Simulation summary

HfZrCo₂Zn (space group Imm2, No. 44), uniaxially strained by +2.25% along [010], zero transverse strain / revTPSS / calculated band gap 0.00 eV
ordered Zn₀.₅Cd₀.₅Se₀.₅Te₀.₅ (space group R3m, No. 160) / HSE12 / calculated band gap 1.09 eV
CaAl2Se3S (space group Ccc2) / HISS / calculated band gap 4.58 eV
Ag₂ZnPbTe₄ (space group I4̄2m, No. 121), P = 1 GPa / r²SCAN+SOC / calculated band gap 0.00 eV
zinc cyanamide (space group I4̄2d, No. 122) / DFT-HSE06 / calculated band gap 4.85 eV; vs observed: band gap = 4.32 eV (indirect gap)
IrRuCu2Al4 (space group Cmm2) / r²SCAN+SOC / calculated band gap 0.00 eV
ordered Ga₀.₇₅Al₀.₂₅P (space group Pmm2, No. 25) / SCAN0 / calculated band gap 3.07 eV
BaMgB2O5 (space group C2), -1% biaxial strain in the (100) plane / r²SCAN+D3(BJ) / calculated band gap 5.15 eV
Cd3HgSe4 (space group R3m) / HSE12s / calculated band gap 0.98 eV
CaCu₂Sn₂ (space group C2/m, No. 12), under uniaxial strain of -0.5% in the [001] direction / DFT-r2SCAN / calculated band gap 0.00 eV
BiGaF₆ (space group R3̄, No. 148), -0.5% (112̄0) biaxial strain / DFT-PBEsol / calculated band gap 4.75 eV
ordered CuIn₀.₅Al₀.₅Se₂ (space group I4̄2m, No. 121) / DFT-HSE06 / calculated band gap 1.20 eV
Mg₂LiAg (space group Fm3̄m, No. 225) / DFT-PBEsol / calculated band gap 0.00 eV
CrGa₂O₄ (space group P3̄m1, No. 164) / DFT-PBEsol / calculated band gap 0.00 eV
Au₆LiAg (space group Cmmm, No. 65) / r²SCAN+SOC / calculated band gap 0.00 eV
Cu2CdSiSe2Te2 (space group C2) / DFT-HSE06 / calculated band gap 1.36 eV